First-principles data

Ta2WB2 (P4/mbm) was studied in revTPSS, where its density of electronic states g(E) within roughly 0.2 eV on either side of the Fermi level equals 0.215 states/eV per atom. Within DFT (r2SCAN), Cu3Sn (I4/mmm, no. 139) is found to have a density of electronic states g(E) within roughly 0.2 eV on either side of the Fermi level of 0.223 states/eV per atom, an average Fermi velocity of 10.34 10⁵ m/s, a directionally averaged bare plasma frequency of 7.721 eV, a bare in-plane plasma frequency ωp,ab of 7.803 eV, a Drude plasma energy ħω_p along the c axis of 7.553 eV and a directionally averaged resistivity–mean free path product of 9.441 10⁻¹⁶ Ω m². HfCuAl2 (P4/mmm, no. 123) was studied in PET-OMat-S (machine-learned potential), where its G_VRH equals 65.05 GPa, its aggregate Young's modulus Y (VRH) equals 163.6 GPa, its C11 equals 174.9 GPa, its C12 equals 76.63 GPa, its C13 equals 83.03 GPa and its C33 equals 175.5 GPa. MgTlBiCl6 (P312, no. 149) (under biaxial strain of -1.2% in the (11-20) plane) was studied in DFT (r2SCAN), where its strain along the (11-20) plane normal equals 1.257 %. GeBiF5 (C2/c) was studied in WC, where its directionally averaged hole effective mass (harmonic mean) equals 0.628 m0. Au2In2BiSb (P-4m2, no. 115) (+3% biaxial strain in (001), no Poisson relaxation) was studied in DFT (PBEsol), where its frequency of the lowest Γ-point optical mode (negative values denote imaginary frequencies) equals 37.25 cm^-1. Within DFT (r2SCAN), Ag2O3 (Fdd2, no. 43) (under biaxial strain of -3% in the (100) plane) is found to have a cell volume per atom of 12 Å³/atom. Experiment gives unstrained Ag2O3 (Fdd2) a volume of 12.36 Å³/atom (diffraction). Within optB86b-vdW, CuLa2N2 (I4/mmm, no. 139) is found to have a density of electronic states g(E) within roughly 0.2 eV on either side of the Fermi level of 0.371 states/eV per atom. Sc4PdNi2Cu (R-3m, no. 166) was studied in DFT (PBEsol), where its enthalpy of formation equals -0.5 eV atom⁻¹. HfZrPtSe6 (P3m1, no. 156) (under biaxial strain of +1% in the (0001) plane) was studied in rVV10, where its cell volume per atom equals 25 Å³/atom. Within DFT (PBEsol), LaCu5 (F-43m, no. 216) is found to have an enthalpy of formation of -0.1 eV atom⁻¹. In the lab, LaCu5 (P6/mmm) shows a formation enthalpy of -75.7 kJ/mol (298 K). Hf2NS (P6_3/mmc, no. 194) was studied in SevenNet-0 (machine-learned potential), where its enthalpy of formation equals -1.6 eV atom⁻¹.